First-principles data

Crystal & Space group & System & Method & Remark & Result & experimental value \\
\hline
A15 Mo3Si & Pm-3n & - & LAK & doubtful & density of states within about 0.2 eV of the Fermi level 0.471 states/eV per atom & - \\
BaAu5 & P6/mmm & +1.5% uniaxial strain along [1-100] & rSCAN & doubtful: the k-mesh, or the interpolation on it, may be too coarse & density of states within about 0.2 eV of the Fermi level 0.445 states/eV per atom & - \\
C15 CaPd2 & Fd-3m & - & DFT-r2SCAN & - & density of states within about 0.2 eV of the Fermi level 0.486 states/eV per atom & - \\
Pd & Fm$\bar{3}$m & +1% strain along [111], no Poisson relaxation & RPBE & - & density of states within about 0.2 eV of the Fermi level 2.322 states/eV per atom; mean Fermi velocity 2.566 10⁵ m/s; energy relative to the unstrained cell 1.136 meV/atom; uniaxial stress, positive in tension 2.068 GPa & - \\
BiO$_{2}$ (bismuth oxide) & P4$_{2}$/mnm & - & DFT (LDA) & - & density of states within about 0.2 eV of the Fermi level 0.384 states/eV per atom & - \\
CoCuO$_{4}$ (cobalt copper oxide) & Amm2 & - & DFT (LDA) & - & density of states within about 0.2 eV of the Fermi level 0.746 states/eV per atom & - \\
Fe1 H4 O4 Pt1 & P2/m & cell parameters taken from H$_{4}$FeNiO$_{4}$ & DFT (LDA) & - & density of states within about 0.2 eV of the Fermi level 0.538 states/eV per atom; spin polarisation near the Fermi level -47.24 %; largest spin moment on one atom 3.601 μB & - \\
TaNbC$_{2}$ (tantalum niobium carbide) & R$\bar{3}$m & +2% axial strain in the [11$\bar{2}$0] direction & DFT-PBE & - & density of states within about 0.2 eV of the Fermi level 0.344 states/eV per atom; mean Fermi velocity 7.400 10⁵ m/s; energy relative to the unstrained cell 7.010 meV/atom; uniaxial stress, positive in tension 9.764 GPa & - \\
Ge1 Si4 Sn3 & P2 & - & r²SCAN+rVV10 & - & density of states within about 0.2 eV of the Fermi level 0.016 states/eV per atom & - \\
TaMnC (tantalum manganese carbide) & I$\bar{4}$m2 & - & DFT-r2SCAN & not the ground state & density of states within about 0.2 eV of the Fermi level 0.599 states/eV per atom; spin polarisation near the Fermi level 3.46 %; largest spin moment on one atom 2.917 μB & - \\
Mn1 N1 P1 Sn1 & P3m1 & +1% axial strain in the [1$\bar{1}$00] direction & SCAN & - & density of states within about 0.2 eV of the Fermi level 0.329 states/eV per atom; mean Fermi velocity 3.796 10⁵ m/s; spin polarisation near the Fermi level -1.84 %; largest spin moment on one atom 2.990 μB & - \\
CoN$_{2}$ (cobalt nitride) & P$\bar{3}$m1 & cell parameters taken from CoO$_{2}$ & DFT (LDA) & - & density of states within about 0.2 eV of the Fermi level 1.105 states/eV per atom; mean Fermi velocity 2.818 10⁵ m/s & - \\
TlBiS$_{2}$ (thallium bismuth sulfide) & P6$_{3}$/mmc & cell parameters taken from TlInS$_{2}$ & AM05 & - & density of states within about 0.2 eV of the Fermi level 0.032 states/eV per atom & - \\
Zr-Al-Pb compound Zr$_{4}$AlPb & P$\bar{6}$m2 & - & rSCAN & - & density of states within about 0.2 eV of the Fermi level 0.787 states/eV per atom & - \\
Co4SiGe3 & Pm & - & WC & - & density of states within about 0.2 eV of the Fermi level 0.760 states/eV per atom & - \\
Pd-Au compound PdAu & R$\bar{3}$m & (10$\bar{1}$0) plane strained biaxially by +2.25% & DFT-r2SCAN & - & density of states within about 0.2 eV of the Fermi level 0.572 states/eV per atom; mean Fermi velocity 5.615 10⁵ m/s & - \\
FeBr$_{2}$ (iron bromide) & - & 2D slab & DFT-PBE & doubtful & density of states within about 0.2 eV of the Fermi level 0.954 states/eV per atom & - \\
Nb1 Sb1 Se4 & P$\bar{6}$m2 & - & DFT (LDA) & - & density of states within about 0.2 eV of the Fermi level 0.715 states/eV per atom & - \\
NiFe & R-3m & -1.6% biaxial strain in the (0001) plane & DFT-PBE & - & density of states within about 0.2 eV of the Fermi level 0.877 states/eV per atom; mean Fermi velocity 3.531 10⁵ m/s; spin polarisation near the Fermi level -53.67 %; largest spin moment on one atom 2.465 μB; mean in-plane stress, positive in tension -6.274 GPa & unstrained NiFe (alloy, Fm-3m): ordered moment 2.6 μB (for Fe, neutron diffuse scattering) \\
NbMoTe$_{4}$ (niobium molybdenum telluride) & Cm & - & r²SCAN+rVV10 & - & density of states within about 0.2 eV of the Fermi level 0.530 states/eV per atom & - \\
SrMgVO$_{4}$ (strontium magnesium vanadium oxide) & I4mm & P = 5 GPa & DFT-PBE & - & density of states within about 0.2 eV of the Fermi level 0.315 states/eV per atom; spin polarisation near the Fermi level 83.40 %; largest spin moment on one atom 0.599 μB & - \\
Cu-Ni-Sn compound Cu$_{2}$NiSn & F$\bar{4}$3m & P = 5 GPa & DFT-PBE & - & density of states within about 0.2 eV of the Fermi level 0.376 states/eV per atom; mean Fermi velocity 8.605 10⁵ m/s & - \\
AuCo3Sn4 & C2/m & - & revTPSS & - & density of states within about 0.2 eV of the Fermi level 0.591 states/eV per atom & - \\
ZrVSi2 & Immm & on the lattice of TiVSi2 & DFT-r2SCAN & - & density of states within about 0.2 eV of the Fermi level 0.537 states/eV per atom; mean Fermi velocity 5.233 10⁵ m/s & - \\